TaVCN in P6_3mc, hexagonal; GGA-PBEsol; electronic DOS in a window of about ±0.2 eV centered on the Fermi energy: 0.421 states/eV per atom; shear modulus (VRH average): 184.6 GPa; modulus of elasticity (Hill average): 462.3 GPa; elastic stiffness c11: 566.1 GPa; elastic stiffness c12: 171.2 GPa; elastic stiffness c13: 177.7 GPa
BaRhSi3 in I4mm, tetragonal; HISS+SOC; electronic DOS in a window of about ±0.2 eV centered on the Fermi energy: 0.326 states/eV per atom
Mn2AlB2 MAB phase, (001) in-plane biaxial strain of +3%, no out-of-plane cell relaxation; GGA-PBEsol; electronic DOS in a window of about ±0.2 eV centered on the Fermi energy: 0.569 states/eV per atom; degree of spin polarisation around EF: 20.59 %; largest on-site spin moment: 0.521 μ_B; E(ε) − E(0): 27.01 meV/atom; average in-plane stress (tensile positive): 15.02 GPa; vs measured: unstrained Mn2AlB2 (Cmmm): ordered moment = 0.71 μB (for Mn, 1.6 K, neutron powder diffraction)
Cu3Au-type Pt3In; SG4; electronic DOS in a window of about ±0.2 eV centered on the Fermi energy: 0.745 states/eV per atom; average Fermi velocity: 3.963 10⁵ m/s